{"compound": "dibarium ferrite", "space_group": "P4/mmm", "system": "90° spin spiral", "method": "PBEsol", "net magnetic moment [μB/atom]": 0.00}
{"compound": "PuPb intermetallic", "space_group": "Cmmm", "method": "PBEsol", "net magnetic moment [μB/atom]": 2.94}
{"compound": "americium oxybromide", "system": "freestanding sheet, biaxially strained in plane by +1.5%", "method": "r²SCAN", "net magnetic moment [μB/atom]": 2.00}
{"compound": "MnFe8Ni3 intermetallic", "space_group": "Pmmm", "system": "pressure: 7.5 GPa", "method": "OFR2", "net magnetic moment [μB/atom]": 2.19}
{"compound": "Cr7Ga3", "space_group": "C2/m", "system": "+1.5% uniaxial strain along [010]", "method": "PBEsol", "remark": "doubtful", "net magnetic moment [μB/atom]": 0.25}
{"compound": "NpCuPO", "space_group": "P4/nmm", "method": "r²SCAN", "net magnetic moment [μB/atom]": 0.76}
{"compound": "barium manganese oxide (Ba2Mn2O5)", "space_group": "P4/mmm", "method": "PBEsol", "remark": "not the ground state", "net magnetic moment [μB/atom]": 0.83}
{"compound": "TiVS2Se2", "space_group": "P-6m2", "method": "HSE06", "net magnetic moment [μB/atom]": 0.17}
{"compound": "UFeS3", "space_group": "Cmcm", "system": "+2.4% uniaxial strain along [001], other dimensions held", "method": "PBEsol+SOC", "net magnetic moment [μB/atom]": 0.35}
{"compound": "vanadium dioxide(R)", "system": "-2.4% uniaxial strain parallel to [110]", "method": "r²SCAN", "net magnetic moment [μB/atom]": 0.33}
{"compound": "chromium rhodium fluoride (CrRhF6)", "space_group": "P-31c", "method": "PBEsol", "net magnetic moment [μB/atom]": 0.37}
{"compound": "sodium manganese bismuth oxide (Na3Mn2BiO6)", "space_group": "C2", "system": "+2.25% (001) biaxial strain, out-of-plane dimension fixed", "method": "mBJ", "net magnetic moment [μB/atom]": 0.00}
{"compound": "MnMoPtNi intermetallic", "space_group": "Pmmm", "method": "MS-PBEl", "remark": "doubtful", "net magnetic moment [μB/atom]": 0.26}
{"compound": "CeSi", "space_group": "Pnma", "method": "PBEsol", "net magnetic moment [μB/atom]": 0.26, "experiment": "saturation moment per atom 0.875 μB (orthorhombic FeB-type, single crystal)"}
{"compound": "barium cobalt fluoride (BaCo2F6)", "space_group": "P-31m", "method": "r²SCAN", "net magnetic moment [μB/atom]": 0.67}
{"compound": "cesium hexafluoroosmate(V)", "space_group": "R-3m", "system": "+1% strain along [1-100], no Poisson relaxation", "method": "TPSS", "net magnetic moment [μB/atom]": 0.38}
{"compound": "CoNi4Al5 intermetallic", "space_group": "P3m1", "system": "under biaxial strain of -3.6% in the (0001) plane", "method": "LDA", "net magnetic moment [μB/atom]": 0.10}
{"compound": "Nb2Re2Se5Te3", "space_group": "P3m1", "method": "HSE06", "net magnetic moment [μB/atom]": 0.16}
{"compound": "strontium lanthanum iron oxide (SrLaFe2O5)", "space_group": "P4/mmm", "method": "PBEsol", "net magnetic moment [μB/atom]": 0.75}
{"compound": "Ti2FeCu9 intermetallic", "space_group": "P4/mmm", "method": "HSE06", "remark": "doubtful: it relaxed to a cell whose proportions differ from the given one's by over 8%", "net magnetic moment [μB/atom]": 0.64}
{"compound": "CoFe3Ni4 intermetallic", "space_group": "P4/mmm", "system": "+4.5% [100]/[001] shear strain", "method": "r²SCAN", "net magnetic moment [μB/atom]": 1.65}
{"compound": "SrCaIrGaO6", "space_group": "Cm", "system": "+2% strain along [001], no Poisson relaxation", "method": "r²SCAN", "net magnetic moment [μB/atom]": 0.20}
{"compound": "VAu4", "space_group": "C2/m", "system": "-2.4% biaxial strain in the (001) plane", "method": "v2-sregTM", "net magnetic moment [μB/atom]": 0.00, "experiment": "unstrained VAu4 (I4/m): saturation moment per atom 0.2 μB (approximate, one of several experimental values)"}
{"compound": "Fe2Rh2Pd3 intermetallic", "space_group": "R3m", "method": "PBEsol", "net magnetic moment [μB/atom]": 0.94}
{"compound": "cubic lanthanum ferrite", "method": "WC", "net magnetic moment [μB/atom]": 0.61, "experiment": "LaFeO3 (orthorhombic perovskite, Pnma): saturation moment per atom 0.0088 μB (single crystal, in a saturating field, weak ferromagnetic moment of canted antiferromagnet)"}
{"compound": "Zr3NbMn4", "space_group": "Pmmm", "method": "PBEsol", "net magnetic moment [μB/atom]": 0.18}
{"compound": "RuCu4Ni4", "space_group": "I4/mmm", "method": "HSE06", "net magnetic moment [μB/atom]": 0.59}
{"compound": "Co2PtNi3", "space_group": "P3m1", "system": "-1.2% biaxial strain in the (0001) plane", "method": "PBEsol+SOC", "net magnetic moment [μB/atom]": 0.93}
{"compound": "Nb2Mo5Co intermetallic", "space_group": "Pmmm", "method": "PBEsol", "net magnetic moment [μB/atom]": 0.19}
{"compound": "Co6In5Al", "space_group": "Cmmm", "method": "r2SCAN+rVV10", "net magnetic moment [μB/atom]": 0.37}
{"compound": "rubidium plutonium chloride (Rb2PuCl6)", "space_group": "P-3m1", "method": "HLE17", "net magnetic moment [μB/atom]": 0.44}
{"compound": "iridium thallium bismuth oxide (IrTl2BiO8)", "space_group": "Cmmm", "method": "LDA", "net magnetic moment [μB/atom]": 0.08}